Calculated properties

r²SCAN predicts that Ag1 Ba1 Ge1 Li1 Se4 in I-4 has a volume of 26.3 Å³ per atom.
Experiment gives YNbO4 (C2/c) a volume of 12.36 Å³/atom (diffraction). PET-OMAD-S (machine-learned potential) gives yttrium orthoniobate in P21/c a volume of 13.0 Å³ per atom.
Measurements on unstrained ScIn3 (Pm-3m) find a volume of 22.18 Å³/atom (diffraction). PET-OMat-S (machine-learned potential) gives AuCu3-type ScIn3 in Pm-3m (-1.5% biaxial strain in the (111) plane) a volume of 23.2 Å³ per atom.
PBEsol predicts that Al2 In4 P3 Sb3 in P3m1 has a volume of 28.1 Å³ per atom.
r²SCAN gives Ge2 La1 Pd2 in I4/mmm (6 GPa) a volume of 18.6 Å³ per atom.
r²SCAN gives titanium orthosilicate in P63mc a volume of 20.5 Å³ per atom.
As measured, unstrained PdSe2 (Pbca) has a volume of 21.20 Å³/atom (diffraction). PBEsol gives pyrite-type palladium diselenide (biaxially strained by -0.75% in the (110) plane) a volume of 19.8 Å³ per atom.
r²SCAN predicts that In2 S1 Te1 in Fmmm (biaxially strained by -0.5% in the (001) plane) has a volume of 30.0 Å³ per atom.
PBE+D3(BJ) gives Ag2 Bi2 O3 S1 in Imm2 a volume of 18.1 Å³ per atom.
PBE+D3(BJ) predicts that Au2Cu in P-3m1 (+0.75% biaxial strain in the (0001) plane) has a volume of 15.6 Å³ per atom.
PBEsol gives Hf2GeSiO8 in I-4m2 a volume of 11.1 Å³ per atom.
r²SCAN predicts that GeSb2Se4 in I-4m2 has a volume of 26.1 Å³ per atom.
PBEsol gives Fe2 Sb1 Te1 in P-6m2 a volume of 16.8 Å³ per atom.
GFN1-xTB (tight binding) predicts that C4 Ge3 Si5 in Pm (5 GPa) has a volume of 14.2 Å³ per atom.
When Al2 Ho3 Ni6 (Im-3m) is measured, the volume is 15.96 Å³/atom (diffraction). PBE predicts that Al2 Ho3 Ni6 in Im-3m has a volume of 15.9 Å³ per atom.
Measurements on Sb (R-3m) at ambient pressure find a volume of 30.21 Å³/atom (299 K, diffraction). PBE+D3(BJ) predicts that elemental antimony in Cmce (2 GPa) has a volume of 28.0 Å³ per atom.
PBE gives Al1 Ga1 In4 Sb6 in P3m1 a volume of 34.4 Å³ per atom.
LDA predicts that Si7 Sn3 in R3m has a volume of 23.2 Å³ per atom.
Experimentally, B1 Be2 Cs1 F2 O3 (R32) has a volume of 13.58 Å³/atom (293 K, diffraction). MACE-MPA-0 (machine-learned potential) gives B1 Be2 Cs1 F2 O3 in R32 a volume of 14.5 Å³ per atom.
PET-OMAD-S (machine-learned potential) gives C1 Ge1 Pb4 in P3m1 a volume of 26.6 Å³ per atom.
PBE predicts that C8 Si7 Sn1 in P3m1 has a volume of 11.2 Å³ per atom.
PBE predicts that Ge4 S1 Se7 in C2 (biaxially strained by +0.5% in the (010) plane) has a volume of 29.4 Å³ per atom.
LDA predicts that Al1 As1 Ga1 Sb1 in I212121 has a volume of 25.0 Å³ per atom.
LDA predicts that Bi1 Fe2 O6 Sc1 in R3 (spin-paired calculation) has a volume of 9.9 Å³ per atom.
PET-OMAD-S (machine-learned potential) gives Nb1 Si4 W1 in Amm2 (biaxially strained by +2.4% in the (010) plane) a volume of 14.4 Å³ per atom.
PBE+U gives Ba2 Co1 In2 O6 in Cm a volume of 16.5 Å³ per atom.
LDA predicts that Al1 In2 N4 Sc1 in P3m1 has a volume of 13.6 Å³ per atom.
PBE predicts that Ge3Si3N8 in P-6 (-1% biaxial strain in the (0001) plane) has a volume of 11.4 Å³ per atom.
SevenNet-l3i5 (machine-learned potential) gives H2 Mg1 O5 Te1 in C2/c a volume of 12.4 Å³ per atom.
WC predicts that CuAu-type PtNi has a volume of 12.9 Å³ per atom.
SevenNet-0 (machine-learned potential) predicts that niobium diphosphide in C2/m has a volume of 16.3 Å³ per atom.
PBE gives Fe1 H1 S2 in Cmcm (12 GPa) (remark: doubtful) a volume of 12.7 Å³ per atom.